Computed values

- PaSb in #166: r2SCAN+rVV10 formation energy -0.58 eV per atom
- Cs<sub>2</sub>Mn<sub>6</sub>GeS<sub>5</sub> in #42: HSE06 formation energy -0.96 eV per atom
- Hf<sub>2</sub>ON<sub>2</sub> in #12: HSE06 formation energy -2.15 eV per atom
- MnAu<sub>6</sub>Zn in #63: r²SCAN formation energy -0.17 eV per atom
- AlHfVO6 in P21/m: r²SCAN formation energy -3.09 eV per atom
- Ba2WS5 in Pnma: r²SCAN formation energy -1.55 eV per atom
- Cu<sub>3</sub>SiO<sub>4</sub> in #121: r2SCAN+U formation energy -1.48 eV per atom
- KTiCd<sub>5</sub> in #1: r²SCAN formation energy -0.06 eV per atom
- NiAl5O6(OH)6 in Pmc21: r2SCAN+U formation energy -2.30 eV per atom
- ScInSb<sub>2</sub> in #7: r2SCAN+rVV10 formation energy -0.60 eV per atom
- ordered Ba<sub>0.5</sub>Ca<sub>0.5</sub>PbSn in #166: r²SCAN formation energy -0.56 eV per atom
- K<sub>3</sub>SiTe<sub>3</sub> in #12: r²SCAN formation energy -0.99 eV per atom
- YCoHfN<sub>3</sub> in #160: r2SCANh formation energy -1.38 eV per atom
- NbO2 in P21, no spin: r²SCAN formation energy -2.74 eV per atom [experiment: NbO2 (I41/a): formation enthalpy = -796 kJ/mol (298 K, thermochemical tables)]
- Ir5Bi in P21/m, no spin: r²SCAN formation energy 0.02 eV per atom
- BaSn2AsN in C2/m: r²SCAN formation energy -0.36 eV per atom